[PET-OMAD-S (machine-learned potential)] strontium gallium arsenide Sr₃Ga₂As₄ [C2/m, no. 12]: volume = 25.6 Å³/atom
[LDA] Na₃HF₂ [Immm, no. 71]: volume = 11.9 Å³/atom
[r2SCAN+rVV10] ScCu₄In intermetallic [F-43m, no. 216], under uniaxial strain of +2.4% in the [001] direction: volume = 14.3 Å³/atom
[SevenNet-0 (machine-learned potential)] Mg₂Zn₃S₄Te [R3m, no. 160], (0001)-plane biaxial strain: -1.5%: volume = 22.7 Å³/atom
[HSE06] Sr₂AgAl intermetallic [Amm2, no. 38]: volume = 33.6 Å³/atom
[HISS] Eu₄SSe₂Te [Cmmm, no. 65]: volume = 30.6 Å³/atom
[HSE06] aluminum tantalum carbide Al₂TaC₃ [P-3m1, no. 164], (10-10)-plane biaxial strain: -1%: volume = 10.1 Å³/atom
[r2SCAN] Mg₂TiCd intermetallic [P4/mmm, no. 123] (remark: not the ground state): volume = 20.1 Å³/atom
[r2SCAN] rubidium rhenium chloride RbReCl₆ [R-3, no. 148], (10-10)-plane biaxial strain: -0.5%: volume = 26.9 Å³/atom
[CHGNet 0.3.0 (machine-learned potential)] KCuCl2 [I-42d], +1.5% biaxial strain in the (001) plane: volume = 25.0 Å³/atom
[PBEsol] titanium telluride Ti₅Te [Cmmm, no. 65], at 4 gigapascals: volume = 16.6 Å³/atom
[PBEsol] BeAg2TiSe4 [I-4], at 2 GPa: volume = 21.9 Å³/atom
[PBEsol+U] KLaSi₂O₆ [Fm-3m, no. 225]: volume = 9.8 Å³/atom
[PBEsol] AlAsS₄ [I-4, no. 82]: volume = 23.3 Å³/atom
[PBEsol] magnesium cadmium zinc telluride Mg₃Cd₂ZnTe₆ [P-4m2, no. 115]: volume = 32.7 Å³/atom
[HSE06] Cu₃VS₃Se [R3m, no. 160]: volume = 20.9 Å³/atom
[rigid-ion Morse (force field)] ordered Sr₀.₅Ca₀.₅O [I4₁/amd, no. 141], under uniaxial strain of +3% in the [110] direction: volume = 15.5 Å³/atom
[SG4] AgAl₃ intermetallic [Pmmm, no. 47]: volume = 16.3 Å³/atom
[rVV10] Ag2TeI6 [P-31m]: volume = 36.4 Å³/atom
[r2SCAN] BaZn₂Sn₃ intermetallic [P6/mmm, no. 191]: volume = 26.7 Å³/atom
[HSE06] NiCo₂SiGe [P-6m2, no. 187]: volume = 11.9 Å³/atom
[r2SCAN+D3(BJ)] sodium palladium oxide Na₂Pd₃O₄ [Immm, no. 71], under uniaxial strain of +1% in the [001] direction: volume = 12.1 Å³/atom
[PET-OMat-S (machine-learned potential)] NbN [Cm]: volume = 12.2 Å³/atom [experiment: NbN (Fm-3m): volume = 10.52 Å³/atom (diffraction)]
[r2SCAN] titanium platinum tin silicide Ti₄Pt₄Sn₃Si [P-43m, no. 215]: volume = 19.0 Å³/atom
[PBEsol] Ga₂Si₂O₇ [C2/m, no. 12]: volume = 10.4 Å³/atom
[HSE06] In₃Al₂AsN₂P₂ [Cm, no. 8]: volume = 19.1 Å³/atom
[PBEsol] SnGe4 [R3m], -0.8% uniaxial strain along [0001]: volume = 25.0 Å³/atom
[vdW-DF-C09] tungsten nitride W₃N [P6₃22, no. 182]: volume = 13.2 Å³/atom
[PBEsol] Bi₂AsSe₂ [C2/m, no. 12]: volume = 26.7 Å³/atom
[N12] K2ZnSe2 [Ibam]: volume = 29.2 Å³/atom
[r2SCAN+SOC] scandium gold zinc silicide Sc₃AuZn₃Si₂ [P-62m, no. 189]: volume = 16.9 Å³/atom
[HSE06] paramontroseite vanadium dioxide [Pnma, no. 62], (010)-plane biaxial strain: -1.2%: volume = 10.5 Å³/atom [experiment: unstrained VO2 (Pnma): volume = 11.21 Å³/atom (diffraction)]